First-principles data

We ran r2SCAN+rVV10 on the (1 1 0) Ta3Hf2C5 surface [I4/mmm] (t_film = 6.8 Å) and found that its work function is 3.46 eV.
We ran PW91 on Ti(Zr)× in ordered Ti0.5Zr0.5N [R-3m] (28-atom supercell, referenced to the pure elements) (remark: doubtful: it includes the strain energy of another functional's geometry) and found that its formation energy E_f is 0.00 eV.
When an atomically thin sheet of ordered Hf0.5Ti0.5NCl [P2_1/m] (1-layer) is calculated with PBE+D3(BJ), the calculated minimum vertical band gap is 1.119 eV.
When the (110) surface of YCu [Pm-3m] (12.1 Å film) is calculated with DFT-PBEsol, the average nearest-neighbor distance is 2.855 Å, the slab thickness between the outermost nuclei is 9.792 Å and the minimum atomic pair distance r_min is 2.788 Å.
We ran DFT-PBE on the (1 0 0) PdPtSi2 surface [Pmn2_1] (t_film = 5.4 Å) and found that its specific surface energy is 1.35 J m⁻².
When Cd3TeSSe [Cm] is calculated with SevenNet-l3i5 (machine-learned potential), the formation enthalpy is -0.56 eV/atom.
When alpha-GeSe [Pnma] is calculated with hybrid DFT (HSE06), the calculated minimum vertical band gap is 1.429 eV. Measurements on it find a smallest direct gap of 1.15 eV (single crystal, room-temperature absorption).
When F(O) in a sheet of thallous oxide (1 out of 12) is calculated with DFT (r2SCAN) (remark: doubtful), the total spin moment per cell is 0.482 Bohr magnetons and the max. atomic spin moment ms is 0.003 Bohr magnetons.
When the (10-10) surface of MgSiN2 [R-3m] (4.9 Å film) is calculated with PET-OMat-S (machine-learned potential), the specific surface energy is 1.84 J m⁻².
We ran r2SCAN+rVV10 on Ga(Se)× (site 1 of 2) in γ-gallium(II) selenide [R3m] (in-plane strain: +2% biaxial, plane: (0001), cell size: 28 atoms, μ_Se at the Se-rich limit) (remark: doubtful: it includes the strain energy of another functional's geometry) and found that its formation energy E_f is 4.39 eV.
We ran DFT-PBEsol on the (1 0 0) Ti3Zr2HfN6 surface [C2/m] (t_film = 14.0 Å) and found that its density of states within about 0.2 eV of the Fermi energy is 0.435 states/eV per atom.
When ordered InP0.2As0.8 [I-4m2] is calculated with PET-MAD-S 1.6 (machine-learned potential), the formation enthalpy is -0.38 eV/atom.
When the (0 0 1) Co2Ir surface [C2/c] (t_film = 6.3 Å) is calculated with PET-OMat-S (machine-learned potential), the specific surface energy is 2.11 J m⁻².
We ran DFT (LDA) on the (11-20) scandium orthoaluminate surface [R3c] (t_film = 7.6 Å) (remark: doubtful: it includes the strain energy of another functional's geometry) and found that its specific surface energy is 1.88 J m⁻².
We ran DFT-PBEsol on Mo2WTa2 [Fmmm] and found that its formation enthalpy is -0.06 eV/atom.
When ordered Sc0.5Al0.25In0.25N [Pmm2] is calculated with DFT (LDA), the volume per atom is 10.7 Å³/atom.